AlCrHf4N2 [P-6m2] | r²SCAN (remark: doubtful) | volume: 15.0 Å³/atom
Re3VS6Se2 [P3m1] | rVV10 | volume: 19.0 Å³/atom
rammelsbergite (NiAs2) [Pnnm], +0.75% biaxial strain in the (001) plane | PET-OMat-S (machine-learned potential) | volume: 16.6 Å³/atom [experiment: unstrained NiAs2 (Pnnm): volume 16.29 Å³/atom (diffraction)]
CdPb3Se4 [P4/mmm] | PET-MAD-S 1.6 (machine-learned potential) | volume: 28.1 Å³/atom
delta-SnAu [P63/mmc], -1% biaxial strain in the (0001) plane | GGA-PBEsol | volume: 22.2 Å³/atom [experiment: unstrained SnAu (P63/mmc): volume 22.35 Å³/atom (diffraction)]
NiCu2O2 [C2/c], spins parallel | LDA | volume: 11.1 Å³/atom
ordered CuI0.75Cl0.25 [P-43m] | GFN1-xTB (tight binding) | volume: 27.4 Å³/atom
SnGe12Pb3 [Pm] | r²SCAN | volume: 26.8 Å³/atom
ordered PtGeTe0.5Se0.5 [P21] | r²SCAN | volume: 19.7 Å³/atom
In8Ge3 [C2/m] | GGA-PBEsol | volume: 23.3 Å³/atom
Al6GaP2As5 [Imm2] | GGA-PBEsol | volume: 22.2 Å³/atom
CuPdLa2Ge2 [P-6m2] | r²SCAN | volume: 22.7 Å³/atom
Ni7PtB4 [Cmm2] | GGA-PBEsol | volume: 9.0 Å³/atom
Cu4As6N12O [I-43m], at 9 GPa | r²SCAN | volume: 12.1 Å³/atom
Ga4NP2As [Cm], -3% uniaxial strain along [001] | GGA-PBEsol | volume: 17.9 Å³/atom
BiNa6K6P3 [Cm] | GGA-PBEsol | volume: 30.2 Å³/atom
SnMnGe [I4mm] | r²SCAN | volume: 19.2 Å³/atom
PdIn3Bi3 [I4mm] | r²SCAN | volume: 26.5 Å³/atom
IrCoTa2Ge2 [Pmc21], +1.2% biaxial strain in the (100) plane | MACE-MPA-0 (machine-learned potential) | volume: 14.9 Å³/atom
Ti3Ru2Cu [P4/mmm], +2.4% uniaxial strain along [001] | SG4 | volume: 14.3 Å³/atom
Ni2Ca2O5 [P4/mmm], +3.6% biaxial strain in the (110) plane | SG4 | volume: 11.6 Å³/atom
MoTa7 [Pmmm] | GGA-PBEsol | volume: 17.3 Å³/atom
Al3IrTa2 [P63/mmc], at 8 GPa | GGA-PBEsol | volume: 14.6 Å³/atom
C10H12N2O8S2 [P-1] | rVV10 | volume: 10.3 Å³/atom [experiment: volume 10.53 Å³/atom (diffraction)]
lithium ruthenate (Li2RuO3) [C2/m] | MACE-MPA-0 (machine-learned potential) (remark: doubtful: it relaxed to a cell whose proportions differ from the given one's by over 8%) | volume: 9.4 Å³/atom
CoNb15 [Cmmm] | GGA-PBEsol | volume: 17.0 Å³/atom
LiGeBiSe3 [P3m1] | HSE | volume: 23.8 Å³/atom
InAuTi6 [Pm-3], at 1.5 GPa | GGA-PBEsol | volume: 16.4 Å³/atom
Pd7Ta [I4/mmm], +3% biaxial strain in the (110) plane | EAM (force field) | volume: 15.6 Å³/atom
Hf2VSe4Te2 [C2/m] | rev-vdW-DF2 | volume: 24.9 Å³/atom
ordered Sn0.375Ge0.3125Si0.3125 [P3m1], -1% biaxial strain in the (0001) plane | GGA-PBEsol | volume: 25.6 Å³/atom
Sr2CN2Cl2 [P-3m1] | PET-MAD-S 1.6 (machine-learned potential) | volume: 23.4 Å³/atom [experiment: Sr2CN2Cl2 (C2/m): volume 20.98 Å³/atom (diffraction)]